Formula & Space group & System & Functional & Remark & Static ε$_r$ & lab value \\
\hline
MoS$_2$Se$_2$W & Pm & +4.5% uniaxial deformation along [100], cell otherwise fixed & PBE+D3(BJ) & - & 13.8 & - \\
rock-salt BrNa & Fm$\bar{3}$m & - & DFT (PBEsol) & - & 6.5 & static permittivity = 6.44 (298 K, at 1.6 kHz) \\
SnCO4 & I-4 & +2.4% biaxial strain in the (001) plane, other dimensions held & DFT (PBE) & - & 7.4 & - \\
tetragonal perovskite HfO$_3$Sr & - & ε_[100] = +2.25%, uniaxial & DFT (PBE) & - & 49.5 & unstrained HfO3Sr (Pnma): static permittivity = 19 (approximate value) \\
Mg$_4$N$_4$Zr & P$\bar{4}$3m & (001) plane strained biaxially by +1.5%, remaining dimensions unchanged & DFT (PBE) & - & 13.1 & - \\
BrInO & Pmmn & +4.5% uniaxial deformation along [010], cell otherwise fixed & PBE+D3(BJ) & - & 8.4 & - \\
AsMg$_3$P & Pmm2 & - & DFT (PBEsol) & doubtful & 13.1 & - \\
AlAsIn$_2$P$_2$ & P3m1 & - & DFT (PBE) & doubtful & 14.0 & - \\
sphalerite (SZn) & - & under biaxial strain of +0.75% in the (110) plane & DFT (PBEsol) & - & 9.1 & unstrained SZn (F-43m): static permittivity = 8.9 (300 K, oscillator fit to infrared reflectivity) \\
ordered Sn$_{0.5}$Ge$_{0.5}$O$_2$ & P2/c & under biaxial strain of -2.4% in the (100) plane & DFT (PBEsol) & - & 14.2 & - \\
GaN & - & +1.8% [0001]/[11$\bar{2}$0] shear strain & DFT (PBE) & - & 10.9 & unstrained GaN (wurtzite, P63mc): static permittivity = 8.9 (298 K) \\
CaLa$_2$O$_6$Ti & R$\bar{3}$ & - & DFT (PBE) & - & 121.8 & - \\